Calculated properties

When AsSI in Pnma (+2% biaxial strain in the (001) plane) is calculated with r2SCAN+D3(BJ), the V/N is 28.2 Å3/atom.
We ran rigid-ion Morse (force field) on SiGe3O8 in Pmm2 and found that its V/N is 9.1 Å3/atom.
When BC₂N in Pmm2 is calculated with LDA, the V/N is 5.7 Å3/atom.
When InGaAl₂O₆ in R3 (biaxially strained by -0.75% in the (0001) plane) is calculated with PBEsol, the V/N is 9.7 Å3/atom.
We ran PW91 on CaPdF₆ in R-3 and found that its V/N is 15.5 Å3/atom. Experiment gives it a volume of 14.18 Å³/atom (diffraction).
We ran PET-MAD-S 1.6 (machine-learned potential) on GeSi₉C₂ in P3m1 (biaxially strained by +1.5% in the (0001) plane) and found that its V/N is 17.5 Å3/atom.
When KGaSe₂ in I-42d is calculated with r2SCAN, the V/N is 28.8 Å3/atom.
We ran MACE-MPA-0 (machine-learned potential) on Ge₅Si₆C₅ in Cm (at p = 12 GPa) (remark: doubtful: it relaxed to a cell whose proportions differ from the given one's by over 8%) and found that its V/N is 13.2 Å3/atom.
We ran PBE on HfZrTi₂O₈ in Pm (+1% [001] uniaxial strain) and found that its V/N is 19.0 Å3/atom.
We ran PBEsol on Na2Mn3P2Cl2 in C2/c and found that its V/N is 17.8 Å3/atom.
We ran PBE on CuAu-ordered Ga₂SbAs and found that its V/N is 27.1 Å3/atom.
We ran rVV10 on ReCrS₄ in P-6m2 and found that its V/N is 17.2 Å3/atom.
We ran PET-OMat-S (machine-learned potential) on Pb₂TiHfO₆ in Pmm2 (biaxially strained by -2% in the (001) plane) and found that its V/N is 14.1 Å3/atom.
We ran PBEsol on SrCaHfMnO₆ in Pmmm and found that its V/N is 12.0 Å3/atom.
We ran r2SCAN on rock-salt YN in Fm-3m and found that its V/N is 14.7 Å3/atom. In the lab, it shows a volume of 14.50 Å³/atom (diffraction).
When MnRhCoSn in F-43m (at p = 15 GPa) is calculated with PBEsol, the V/N is 13.1 Å3/atom.